PBE+D3 run on Rb2CuCl4 in Cmce (remark: in its own antiferromagnetic order) finished: net spin moment = 0.00 μ_B/atom
HSEsol run on ZnMn2O4 in I41/amd (remark: in its own antiferromagnetic order) finished: net spin moment = 0.00 μ_B/atom
vdW-DF3-opt2 run on La3Si2 in No. 127 finished: net spin moment = 0.00 μ_B/atom
BLYP run on D022 TaPd3 finished: net spin moment = 0.00 μ_B/atom
vdW-DF-cx run on Ni2ZrAl in No. 225 finished: net spin moment = 0.00 μ_B/atom
rev-vdW-DF2 run on scacchite (MnCl2) (remark: in its own antiferromagnetic order) finished: net spin moment = 0.00 μ_B/atom
HSE06+D3 run on hexagonal Pd2Ge in No. 189 finished: net spin moment = 0.00 μ_B/atom
r2SCAN0 run on B2 YRh finished: net spin moment = 0.07 μ_B/atom
PBE0 run on BaIrO3 in Pm-3m finished: net spin moment = 0.20 μ_B/atom; vs experiment: BaIrO3 (9-layer polytype, C2/m): saturation moment per atom 0.006 μB (5 K, magnetisation)
BEEF-vdW run on Mn15Si26 in No. 122 finished: net spin moment = 0.02 μ_B/atom
HSEsol run on ScMn2 Laves phase finished: net spin moment = 0.00 μ_B/atom
PBE0 run on NbMn2 in P63/mmc (remark: in its own antiferromagnetic order) finished: net spin moment = 0.00 μ_B/atom